Computed values

GGA-PBE predicts that wurtzite AlN (No. 186) (-0.75% (0001) biaxial strain) (remark: without LO-TO splitting) has a highest zone-center phonon of 714 cm-1. As measured, AlN (F-43m) has a highest zone-centre phonon of 646 cm⁻¹ (film, infrared spectroscopic ellipsometry).
GGA-PBE predicts that an atomically thin sheet of Fe₂AsCl has a density of states within about 0.2 eV of the Fermi level of 0.454 states/eV per atom, a spin polarisation near the Fermi level of 37.15 % and a largest spin moment on one atom of 2.309 μB.
rev-vdW-DF2 gives Hf₂ZrTiO₈ (No. 21) (+4.5% biaxial strain parallel to (001), zero out-of-plane strain) (remark: doubtful) a hole mass (harmonic mean over directions) of 1.953 m_e.
r2SCAN+SOC predicts that ZrMo₃N₄ (No. 65) has a formation energy of -0.59 eV/atom.
rSCAN gives FeAsS (No. 14) (strained +4.5% in shear between [100] and [010]) a calculated band gap of 0.87 eV. When unstrained FeAsS (P21/c) is measured, the band gap is 0.78 eV.
GGA-PBEsol predicts that Co₅Cu (No. 189) (uniaxially strained by +2.4% along [11̄00]) has a density of states within about 0.2 eV of the Fermi level of 0.747 states/eV per atom, a spin polarisation near the Fermi level of -59.20 %, a largest spin moment on one atom of 1.697 μB and an energy relative to the unstrained cell of 4.675 meV/atom.
SevenNet-l3i5+D3(BJ) (machine-learned potential) gives Sb₂Se₃ (No. 62) a volume of 26.4 Å³/atom. When it is measured, the volume is 26.92 Å³/atom (diffraction).
GFN1-xTB (tight binding) gives ordered TiS₀.₅Se₁.₅ (No. 156) (remark: doubtful: it relaxed to a cell whose proportions differ from the given one's by over 8%; without LO-TO splitting) a highest zone-center phonon of 301 cm-1.
GGA-PBE gives In₃Sb₂As (No. 20) an energy relative to the I-4m2 order of -6.036 meV/atom.
GGA-PBE gives L21-TiNi₂Al a density of states within about 0.2 eV of the Fermi level of 0.875 states/eV per atom and a mean Fermi velocity of 3.025 10⁵ m/s.
Stillinger-Weber (force field) gives Zn5S2Se3 (I-4m2) (+1% biaxial strain in the (100) plane) an energy relative to the unstrained cell of 1.667 meV/atom and a mean in-plane stress, positive in tension of 1.226 GPa.
GGA-PBE gives KLaCrO₄ (No. 65) (ISPIN = 1) a lattice constant a of 5.342 Å, a lattice constant b of 12.88 Å, a lattice constant c of 5.323 Å, a density of 5.333 g/cm³ and a mean distance to the nearest neighbour of 2.102 Å.
MACE-MPA-0 (machine-learned potential) predicts that Pb₂SnTiO₆ (No. 99) has an elastic constant C44 of 17.84 GPa, a Poisson's ratio (Hill average) of 0.318, a longitudinal speed of sound in a polycrystal of 3.935 km/s, a transverse speed of sound in a polycrystal of 2.033 km/s and an elastic Debye temperature of 276.0 K.
GLLB-SC gives HfZr₂TiO₈ (No. 6) an electron effective mass of 1.67 m_e.
HSE06@PBE predicts that Sn2S3Se (Cm) has a calculated smallest direct gap of 1.925 eV.
PW91 gives CaMn₂PAs (No. 107) (remark: doubtful: it includes the strain energy of another functional's geometry) a formation energy of -0.65 eV/atom.